Computed values

| Compound | Space group | System | Theory | Remark | Result | experiment |
|---|---|---|---|---|---|---|
| GaNb2N | P63/mmc | (11-20) slab, 7.8 Å thick | DFT-PBEsol | - | specific surface energy 2.1 J m-2 | - |
| AlAgLa4 | P4/mmm | (101) slab, 10.9 Å thick | DFT-PBEsol | - | vacuum work function 2.6 eV | - |
| neptunium dodecaboride (NpB12) | Fm-3m | (001) slab, 11.1 Å thick | DFT-HSE06 | doubtful: it includes the strain energy of another functional's geometry | specific surface energy 4.1 J m-2 | - |
| ZnN6 | C2 | - | PET-OMat-S (machine-learned potential) | - | Voigt–Reuss–Hill shear modulus 6.17 GPa; polycrystalline Young's modulus (Hill) 16.24 GPa; VRH Poisson's ratio 0.316 | - |
| In3Zn8La3 | C2/m | neutral La-on-In antisite (8-fold site), supercell size: 28 atoms, reference: pure elements | DFT-r2SCAN | - | formation energy 0.9 eV | - |
| V6Te3Se | Amm2 | - | r2SCAN+D3(BJ) | - | E_f -0.3 eV per atom | - |
| KLiPdCl6 | P312 | F substituting for Cl, 1 in 36 | PET-MAD-S 1.6 (machine-learned potential) | - | substitution energy E_sub -1.4 eV | - |
| Mo2NbTaS8 | Pmm2 | neutral S self-interstitial, supercell size: 24 atoms, reference: pure elements | PET-OMat-S (machine-learned potential) | doubtful: it includes the strain energy of another functional's geometry | formation energy 2.4 eV | - |
| Ag2BaTe2 | Pnma | (010) slab, 4.6 Å thick | DFT-PBEsol | - | valence band maximum below the vacuum level 4.6 eV | - |
| La2RuNi3Si4 | P-4m2 | Pd substituting for Ru, 1 in 4 | DFT-PBEsol | - | electronic density of states near the Fermi level (within about 0.4 eV) 0.535 states/eV per atom | - |
| SnIn2CaO6 | R3 | neutral Ca self-interstitial, supercell size: 30 atoms, reference: pure elements | DFT-r2SCAN | - | formation energy 0.5 eV | - |
| ZnLiFrPo2 | I-4m2 | S at the Po position, site fraction 1/10 | PET-MAD-S 1.6 (machine-learned potential) | - | substitution energy E_sub -0.9 eV | - |
| PtInF6 | P-1 | neutral H interstitial, 32-atom cell, from the pure elements | PET-OMAD-S (machine-learned potential) | - | formation energy -1.5 eV | - |
| WUC2 | Pnma | (010) slab, 8.0 Å thick | DFT-r2SCAN | - | avg. NN distance r_NN 2.124 Å; separation of the film's two opposite outermost atomic planes 6.360 Å; shortest nearest-neighbor distance 2.030 Å | - |
| AlIn3N2As2 | Pm | - | DFT (LDA) | - | electronic density of states near the Fermi level (within about 0.4 eV) 0.124 states/eV per atom | - |
| SrGa2Te4 | Cccm | Ag substituting for Sr, 1 in 4 | DFT-r2SCAN | - | calculated largest E_g near the Fermi energy 0.369 eV; calculated energy gap between occupied and unoccupied states 0.000 eV | undoped SrGa2Te4 (I4/mcm): band gap 0.93 eV (powder, 295 K, diffuse reflectance) |
| B5SbAs4 | R3m | (11-20) slab, 3.4 Å thick | DFT-r2SCAN | - | avg. NN distance r_NN 1.994 Å; separation of the film's two opposite outermost atomic planes 2.534 Å; shortest nearest-neighbor distance 1.963 Å | - |
| Cu5Ni2Pt | Pbam | Co at the Ni position, site fraction 1/8 | DFT-r2SCAN | - | electronic density of states near the Fermi level (within about 0.4 eV) 0.692 states/eV per atom; spin polarisation of the electronic states near the Fermi level -20.24 %; total magnetization of the cell 3.632 μ_B; maximum site-projected spin moment 1.993 μ_B | - |
| ScGa4InN6 | Pmm2 | - | MACE-MPA-0 (machine-learned potential) | - | bulk modulus B 139 GPa | - |
| TlKO2 | R-3m | (11-20) slab, 3.4 Å thick | DFT-r2SCAN | - | calculated bandgap 2.0 eV | - |
| Ti6CSb2 | Fm-3m | (111) slab, 19.1 Å thick | SOGGA | - | vacuum work function 4.0 eV | - |
| Ni2W | P6/mmm | (10-10) slab, 10.5 Å thick | DFT-HSE06 | doubtful: it includes the strain energy of another functional's geometry | specific surface energy 2.8 J m-2 | - |
| Mn3Cr3Te8 | R-3m | P at the Te position (next to 3 Cr and 1 Mn), site fraction 1/16 | DFT-HSE06 | - | total magnetization of the cell 45 μ_B; maximum site-projected spin moment 4.505 μ_B | - |
| RbGa2F7 | Cmmm | - | DFT-PBEsol | doubtful | harmonic mean of the directional hole effective masses 3.566 mₑ | - |